## cubic B2Ba3N4 (Pm-3m)
an estimate of Ce³⁺'s light (r2SCAN+U ΔSCF and a learned potential's force constants, scaled to measurement) results
estimated Ce³⁺ 5d→4f emission energy: 2.33 eV

## cubic Rb2NaGdH6 (rubidium sodium gadolinium hydride) (Fm-3m)
an estimate of Ce³⁺'s light (r2SCAN+U ΔSCF and a learned potential's force constants, scaled to measurement) results
estimated Ce³⁺ 5d→4f emission energy: 1.87 eV

## monoclinic N4O3Si3Y2 (P2_1)
an estimate of Ce³⁺'s light (r2SCAN+U ΔSCF and a learned potential's force constants, scaled to measurement) results
estimated Ce³⁺ 5d→4f emission energy: 2.79 eV

## CaLaAlSiN4 (I-4)
an estimate of Ce³⁺'s light (PBEsol ΔSCF and a learned potential's force constants, scaled to measurement) results
estimated Ce³⁺ 5d→4f emission energy: 2.37 eV